Ti2Mo8AlNi (space group P-1), at 6 GPa
functional: PBEsol
volume: 14.5 Å³/atom

Ir3Co4Rh (space group P4mm), at 4.5 GPa
functional: PBEsol
volume: 12.0 Å³/atom

Bi4Sb2Se9 (space group Cm)
functional: rev-vdW-DF2
volume: 28.4 Å³/atom

Si3Ge7 (space group I-4m2)
functional: r²SCAN
volume: 21.9 Å³/atom

Ga2BN3 (space group Imm2), under 2.5 GPa
functional: MACE-MPA-0 (machine-learned potential)
volume: 9.3 Å³/atom

InFeRuNb (space group F-43m)
functional: PBEsol
volume: 14.9 Å³/atom

Cu7Pt3 (space group Cm)
functional: PBEsol
volume: 12.6 Å³/atom

Ni2Mo5 (space group C2/m), under 6 GPa
functional: CHGNet 0.3.0 (machine-learned potential)
remark: doubtful: it relaxed to a cell whose proportions differ from the given one's by over 8%
volume: 14.1 Å³/atom

PtTa8 (space group I4/mmm)
functional: PBEsol
volume: 17.3 Å³/atom

ScBiIn2O6 (space group P-6m2)
functional: PBEsol
volume: 14.0 Å³/atom

Pt (space group Fm-3m)
functional: GFN1-xTB (tight binding)
volume: 17.3 Å³/atom
experimental value: volume = 15.09 Å³/atom (diffraction)

ScWMo4 (space group C2/m), -2% uniaxial strain along [001]
functional: PET-MAD-S 1.6 (machine-learned potential)
volume: 16.2 Å³/atom

InGeTe3 (space group P21/m)
functional: PBEsol
volume: 29.9 Å³/atom

1T-TiSeS
functional: r²SCAN+rVV10
volume: 20.7 Å³/atom

AgNiBa4O8 (space group Cmmm), uniaxially strained by -1% along [100]
functional: r²SCAN
volume: 15.3 Å³/atom

PbInScCl6 (space group P312)
functional: WC
volume: 29.5 Å³/atom

PbH3Br (space group Cmc21), under 7.5 GPa
functional: LDA
volume: 13.7 Å³/atom

Ga2Al4IrCe (space group P4/mmm), under 6 GPa
functional: r²SCAN-L
volume: 17.3 Å³/atom

NiPdPt2Fe2 (space group P4mm)
functional: PET-OMat-S (machine-learned potential)
volume: 13.0 Å³/atom

Cu5Ti (space group F-43m), uniaxially strained by +1% along [110]
functional: PET-OMAD-S (machine-learned potential)
volume: 12.4 Å³/atom

Hf4Pt2In5 (space group P2/m)
functional: r²SCAN
volume: 21.0 Å³/atom

Al3S2 (space group R-3m)
functional: LDA
volume: 16.4 Å³/atom

HgMn8Ta3 (space group P3m1)
functional: MACE-MPA-0 (machine-learned potential)
volume: 13.3 Å³/atom

RhCu5 (space group P-3m1)
functional: MACE-MPA-0 (machine-learned potential)
volume: 12.6 Å³/atom

VTe3 (space group Cmcm), under 0.5 GPa
functional: rev-vdW-DF2
volume: 24.3 Å³/atom

Mg3HgZn4Se8 (space group P3m1)
functional: HSE06
volume: 25.1 Å³/atom

GaInPAs (space group Pm)
functional: PET-MAD-S 1.6 (machine-learned potential)
volume: 24.2 Å³/atom

IrNa2F6 (space group P-31m), under 5 GPa
functional: HISS
volume: 12.3 Å³/atom

Cd2GeSiN4 (space group I-42m), biaxial ε_∥ = -1.5%, (001) plane
functional: PBEsol
volume: 12.1 Å³/atom

HfHg3Se2Br6 (space group P21/c)
functional: r²SCAN
volume: 30.9 Å³/atom

Cd4ZnS4Se (space group P1), uniaxially strained by -1.5% along [010]
functional: HSE06
volume: 24.8 Å³/atom

Al3SiCP2N (space group Pm), Pm ordering, 62% unlike pairs
functional: MACE-MPA-0 (machine-learned potential)
volume: 14.7 Å³/atom